Simulation summary

Within r²SCAN, cubic barium indium niobate (Ba$_2$InNbO$_6$) (#225) is found to have a volume of 14.3 Å³ per atom.

Within r²SCAN, hexagonal Y$_5$Pb$_3$ (#193) is found to have a volume of 29.4 Å³ per atom.

Within r²SCAN, orthorhombic Y$_2$Sn (#62) is found to have a volume of 28.4 Å³ per atom.

Y4Al6O15 (C2/c) was studied in r²SCAN, where its volume equals 12.3 Å³ per atom.

Within r²SCAN, orthorhombic ZrIrGe (#62) is found to have a volume of 16.8 Å³ per atom.

Within r²SCAN, hexagonal TiFe$_6$Ge$_6$ (#191) is found to have a volume of 13.6 Å³ per atom. Measurements on it find a volume of 13.37 Å³/atom (diffraction).

SnGe3 (P-4m2) was studied in r²SCAN, where its volume equals 25.8 Å³ per atom.

rhombohedral Co$_2$Ru$_3$Ga$_3$ (#160) was studied in r²SCAN, where its volume equals 13.1 Å³ per atom.

Within r²SCAN, HfCuSiAs (P4/nmm) is found to have a volume of 15.9 Å³ per atom.

Within r²SCAN, Mn2FeGe3 (Cmmm) is found to have a volume of 14.9 Å³ per atom.

Within r²SCAN, tetragonal MgZnSe$_2$ (#122) is found to have a volume of 24.5 Å³ per atom.

Within r²SCAN, LaSi2 (P6/mmm) is found to have a volume of 21.7 Å³ per atom.

Within r²SCAN, tetragonal BeZnGe$_2$As$_4$ (#121) is found to have a volume of 21.1 Å³ per atom.

Within r²SCAN, orthorhombic SrZn$_2$O$_3$ (#71) is found to have a volume of 12.3 Å³ per atom.

Within r²SCAN+rVV10, CaI2 (P-3m1) is found to have a volume of 40.2 Å³ per atom.

Within r²SCAN, SmCrO4 (I41/amd) is found to have a volume of 13.8 Å³ per atom. In experiments on SmCrO4 (I41/amd), the volume is 13.92 Å³/atom (diffraction).